formula, symmetry, case, method, remark, result, observed
GaBP2, P3m1, -, GGA-PBEsol, -, volume 16 Å³/atom, -
ordered Mo0.5W0.5SSe, P-6m2, +1.5% biaxial (0001) strain at constant perpendicular cell length, PBE+D3(BJ), -, electron effective mass 0.42 m_e, -
indium antimonide (InSb), -, "+1.6% [111] uniaxial strain, lateral dimensions fixed", LDA, -, "energy relative to the unstrained cell 2.257 meV/atom; uniaxial stress, positive in tension 1.319 GPa", -
wurtzite CdO, -, -, PET-OMAD-S (machine-learned potential), -, elastic constant C44 14.07 GPa; Poisson's ratio (Hill average) 0.439; longitudinal speed of sound in a polycrystal 4.254 km/s; transverse speed of sound in a polycrystal 1.406 km/s; elastic Debye temperature 188.3 K, "CdO (NaCl structure, Fm-3m): Debye temperature = 255 K (diffraction, divalent-ion scattering factors, X-ray Debye-Waller factors)"
molybdenum platinum silicide (MoPt2Si3), Pmc21, -, PET-OMAD-S (machine-learned potential), -, volume 15 Å³/atom, "volume = 14.57 Å³/atom (293 K, diffraction)"
ordered GaTe0.25Se0.75, P3m1, +2.4% biaxial (0001) strain at constant perpendicular cell length, HSE06@PBE, -, calculated smallest direct gap 0.530 eV, -
HfZrCN, P2/m, "ε_[001] = -1.5%, uniaxial", optB86b-vdW, -, "density of states within about 0.2 eV of the Fermi level 0.253 states/eV per atom; energy relative to the unstrained cell 4.037 meV/atom; uniaxial stress, positive in tension -6.653 GPa", -
NiAgSi4, P4/mmm, -, SevenNet-0 (machine-learned potential), -, lowest optical phonon at the zone centre (negative if imaginary) -114.0 cm⁻¹, -
sodium titanium bismuth oxide (NaTi4BiO8), R3m, -, GGA-PBE, -, volume 12 Å³/atom, -
MoVS2Se2, P-6m2, on the lattice of MoReS2Se2, r²SCAN, -, magnetic moment 0.2 μB/atom, -
cesium manganese sulfide (Cs2MnS2), Ibam, "ε_[001] = +1.5%, uniaxial", PET-OMat-S+D3(BJ) (machine-learned potential), -, "energy relative to the unstrained cell 0.908 meV/atom; uniaxial stress, positive in tension 0.593 GPa", -
titanium platinum silicide (TiPt3Si4), Pm, (001) plane strained biaxially by +1.5%, GGA-PBE, -, lattice constant a 5.670 Å; lattice constant b 3.628 Å; lattice constant c 6.126 Å; density 9.823 g/cm³; mean distance to the nearest neighbour 2.469 Å; shortest distance from Pt to its first shell of neighbours 2.425 Å, -
rock-salt SnTe, -, (110) plane strained biaxially by -2%, revPBE, -, calculated band gap 0.0 eV, "unstrained SnTe (NaCl type, Fm-3m): band gap = 0.18 eV (at L)"
iron indium oxide (FeInO3), R32, -, GGA-PBE, not the ground state; doubtful: it includes the strain energy of another functional's geometry, formation energy -1.3 eV/atom, -
lutetium niobium oxide (LuNbO4), Cmmm, -, MACE-MPA-0 (machine-learned potential), without LO-TO splitting, highest zone-center phonon 755 cm-1, -
tin vanadium sulfide (SnVS4), P-3m1, -, GGA-PBE, -, magnetic moment 0.1 μB/atom, -